r2SCAN predicts that MnRhNiSn in F-43m has a net magnetization of 1.24 μ_B/atom. Experimentally, MnRhNiSn (L2_1 Heusler, Fm-3m) has a saturation moment per atom of 1.01 μB. PBEsol predicts that BaMnSb₂ in I4/mmm ((100) biaxial strain, ε_∥ = +2.4%, ε_⊥ = 0) has a max. atomic spin moment m_s of 3.693 μ_B, a strain-induced change in total energy of 9.532 meV/atom and an average in-plane stress (tensile positive) of 2.164 GPa. As measured, BaMnSb2 (I4/mmm) has an ordered moment of 3.95 μB (for Mn, at 4 K, by neutron diffraction, on a single crystal).